{"formula": "gray selenium (Se)", "measured": "volume 27.26 Å³/atom (diffraction)", "xc": "r2SCAN", "remark": "doubtful: it relaxed to a cell whose proportions differ from the given one's by over 8%", "volume per atom [Å³ per atom]": 28.6}
{"formula": "trigonal Mg3H4O5", "sg": "P-3m1, no. 164", "case": "+0.8% strain applied along the [1-100] axis", "xc": "PBEsol+D3", "computed VBM–CBM gap [eV]": 3.94}
{"formula": "CdZn2Te3", "sg": "P3m1", "case": "-1% uniaxial strain along [1-100]", "xc": "PBEsol+D3", "computed VBM–CBM gap [eV]": 0.60}
{"formula": "hexagonal ordered Ta0.2Nb0.8N", "sg": "P-6m2, no. 187", "case": "uniaxially strained by +2% along [11-20], zero transverse strain", "xc": "PBEsol", "total energy per atom referenced to zero strain [meV/atom]": 7.470, "uniaxial normal stress (compression negative) [GPa]": 11.49}